- PtUSe4 [P2/m, monoclinic]: r2SCAN+rVV10 volume 24.5 Å³ per atom
- Ba2Pt3AgZn4 [P-4m2, tetragonal]: r2SCAN volume 21.2 Å³ per atom
- ScRuAl4 [Pmma]: r2SCAN volume 17.1 Å³ per atom
- NiFe2(PO4)2 [P2_1, monoclinic]: r2SCAN+U volume 11.3 Å³ per atom
- ScNi2Zn4 [I4/mmm, tetragonal]: r2SCAN volume 13.6 Å³ per atom
- LaYPd5Ga2 [P4/mmm, tetragonal]: r2SCAN volume 18.5 Å³ per atom
- NiSe2Br [C2/m, monoclinic]: r2SCAN+rVV10 volume 22.5 Å³ per atom
- Sr2Ni3CuSn4 [P-4m2, tetragonal]: r2SCAN volume 21.0 Å³ per atom
- Gd2H4S [R-3m, rhombohedral]: r2SCAN volume 12.3 Å³ per atom
- Na3Tl3NiBr8 [R-3m]: r2SCAN+U+rVV10 volume 31.1 Å³ per atom
- Y5Cu2Zn [I4/mcm, tetragonal]: r2SCAN volume 24.5 Å³ per atom
- Rb2CeUTe4 [P2/m, monoclinic]: r2SCAN+rVV10 volume 39.4 Å³ per atom
- CuAu4Zn5 [P4/mmm, tetragonal]: r2SCAN volume 15.0 Å³ per atom
- Sc6Co7Al16 [Fm-3m, cubic]: r2SCAN volume 14.8 Å³ per atom
- Y6Zn23C [Fm-3m, cubic]: r2SCAN volume 16.4 Å³ per atom
- BaHfF6 [Fm-3m, cubic]: r2SCAN volume 24.4 Å³ per atom
- LiCa3Sb2H [Pnma, orthorhombic]: r2SCAN volume 24.1 Å³ per atom
- SrSc2Ni9 [R-3m, rhombohedral]: r2SCAN volume 13.6 Å³ per atom
- NaCu6InO8 [Pm-3, cubic]: r2SCAN volume 10.4 Å³ per atom
- ordered Na0.5Li1.5NpSe3 [C2/m, monoclinic]: r2SCAN volume 23.6 Å³ per atom
- Cu2TiAl [Fm-3m]: r2SCAN volume 13.4 Å³ per atom [measured: volume = 13.66 Å³/atom (diffraction)]
- Rb3CeDy3Se8 [R-3m, rhombohedral]: r2SCAN+rVV10 volume 32.0 Å³ per atom
- SrNbO2N [Ima2]: r2SCAN volume 13.2 Å³ per atom
- Ba2SrCaTe4 [P2/m]: r2SCAN+rVV10 volume 38.7 Å³ per atom